Formula; Space group; Case; Method; Result; experiment
ScRu2Sb; Fm-3m, No. 225; -; r2SCAN; K_0 198 GPa; -
HfTe5; Cmcm, No. 63; -; r2SCAN+D4; V/N 34.1 Å^3/atom; volume = 32.95 Å³/atom (diffraction)
GeNb2O5S; Cc; -; r2SCANh, of the electrons alone, at long wavelengths; "linear birefringence 0.270; refractive index 2.545"; -
CdZn3Te4; I-42m; -; r2SCAN; magnetic moment 0.00 Bohr magnetons per atom; -
MgCoMo4O8; F-43m, No. 216; -; r2SCAN+U; K_0 163 GPa; -
La2Mg14Ga3; R-3m, No. 166; -; r2SCAN; K_0 46 GPa; -
RbAuGe2Cl6; Pa-3, No. 205; -; r2SCAN; V/N 30.1 Å^3/atom; -
Sc3FeC4; Immm, No. 71; -; r2SCAN; magnetic moment 0.00 Bohr magnetons per atom; -
Ba2CdTaO6; Fm-3m, No. 225; -; r2SCAN+rVV10; magnetic moment 0.00 Bohr magnetons per atom; -
pyrite-type PtP2; Pa-3; no spin; r2SCAN; V/N 15.6 Å^3/atom; PtP2 (Pa-3): volume = 15.40 Å³/atom (diffraction)
KAuO2(010) surface; Cmce, No. 64; -; r2SCAN; ionisation energy 4.30 eV; -
Ge5Te4Se; R3m; temperature: 300; r2SCAN+rVV10; "r2SCAN Boltzmann-transport lattice thermal conductivity κ_l along the best-conducting direction at 300 K 2.47 W/(m·K); κ_L (avg., isotopically pure, 300 K, r2SCAN-BTE) 2.07 W/(m·K); four-phonon contribution to the total scattering rate of heat-carrying phonons at 300 K (BTE, r2SCAN) 12.5 %; Λ_50 at 300 K (phonon BTE, r2SCAN) 9.1 nm; lattice contribution to the thermal conductivity along a at 300 K (Boltzmann transport, r2SCAN functional) 2.47 W/(m·K); lattice thermal conductivity along the b axis at 300 K (BTE, r2SCAN) 2.47 W/(m·K)"; -
CoAl3; P6_3/mmc, No. 194; -; r2SCAN; "density 4.22 g/cm³; formation energy with respect to competing phases -1 meV/atom; cohesive energy (E_coh) 4.24 eV/atom; D(E_F) 0.17 per eV per atom"; -
Al2WSiON4; P3m1, No. 156; -; r2SCAN+rVV10; K_0 138 GPa; -
Hf2NbHgB4; P3m1; -; r2SCAN; magnetic moment 0.00 Bohr magnetons per atom; -
ZnMnO2; Pmn21; -; r2SCAN; "shear modulus μ 31 GPa; modulus of elasticity in tension 86 GPa"; -